Computed values

DD-r2SCANH with spin-orbit coupling run on Zn5Se4S (R3m) finished: calculated band-gap energy = 2.79 eV; vs expt.: ZnS0.2Se0.8 (P63mc): band gap = 2.84 eV (nanostructure, UV-vis absorption edge)
r2SCAN meta-GGA run on BaTi4O6 (#123) finished: calculated band-gap energy = 0.00 eV
r2SCAN+rVV10 run on ordered Cd0.75Zn0.25Te (#121) finished: calculated band-gap energy = 1.30 eV
G0W0 with spin-orbit coupling run on K8Pb3SnCl16 (#12) finished: calculated band-gap energy = 4.87 eV
r2SCAN meta-GGA run on Mn4Al3B2 (#65) finished: calculated band-gap energy = 0.00 eV
r2SCAN meta-GGA run on MgHf4N5 (I4/m) finished: calculated band-gap energy = 0.00 eV
HSE06 hybrid DFT run on Zr6Ga2O (#225) finished: calculated band-gap energy = 0.14 eV
r2SCAN meta-GGA run on SrNb31N32 (#221) finished: calculated band-gap energy = 0.00 eV
HSE06 hybrid DFT run on magnesium zirconium trioxide (#161) finished: calculated band-gap energy = 6.47 eV
HSE06 hybrid DFT run on Bi3RuO7 (#20) finished: calculated band-gap energy = 1.00 eV
r2SCAN+rVV10 run on Tl3TaSe2S2 (#113) finished: calculated band-gap energy = 2.60 eV
DD-r2SCANH with spin-orbit coupling run on zinc-blende GaP (F-43m) finished: calculated band-gap energy = 2.33 eV; vs expt.: band gap = 2.2 eV (zincblende, 300 K)